Calculated properties

| formula | symmetry | system | functional | energy of formation [eV/atom] | expt. |
|---|---|---|---|---|---|
| ThRhP | P-3m1 | - | r²SCAN | -1.45 | - |
| Be5Al3B4H | R3m | treated as non-magnetic | r²SCAN | 0.04 | - |
| Cs2CaMgCl6 | Fm-3m | - | r2SCAN+rVV10 | -2.52 | - |
| Pd2Pt7Te8 | R3m | - | r2SCAN+rVV10 | -0.35 | - |
| BiScO4 | P2/c | - | r²SCAN | -2.14 | - |
| LaCoBN | P4/nmm | - | r²SCAN | -0.97 | - |
| KSrVO4 | Pnma | - | r²SCAN | -2.88 | - |
| PtCu | Pm-3m | - | r²SCAN | -0.12 | - |
| Tl2WSe4 | C222 | - | vdW-DF-cx | -0.25 | - |
| AcRuGe2 | Cmcm | - | r²SCAN | -0.71 | - |
| HfNF | R-3m | - | r²SCAN | -2.80 | - |
| SrSF | I4/mmm | - | r²SCAN | -2.92 | - |
| Zr2AlGe | Amm2 | - | LDA | -0.75 | - |
| Nd4Ni2PbSb3 | Amm2 | - | r²SCAN | -0.99 | - |
| ThCr2Si2-type SmCo2P2 | - | - | r²SCAN | -1.02 | - |
| NaTi3P4 | R-3m | - | r²SCAN | -1.01 | - |
| TmZnIn | P6_3mc | - | r²SCAN | -0.55 | - |
| Ba5W2O11 | Immm | - | r2SCAN+rVV10 | -2.94 | - |
| Rh3TlB2 | R-3m | - | r2SCAN+rVV10 | -0.29 | - |
| Zr2Bi2H | P-4m2 | - | r2SCAN+rVV10 | -0.49 | - |
| full-Heusler Ni2MnSn | - | - | r²SCAN | -0.24 | formation enthalpy -118.8 kJ/mol (298 K, direct reaction calorimetry) |
| SmTiO3Cl | C2/m | - | r²SCAN | -3.39 | - |
| LaPtInSn2 | P4/nmm | - | r²SCAN | -0.72 | - |
| Ag2TaSbO6 | R-3 | - | r2SCAN+rVV10 | -1.72 | - |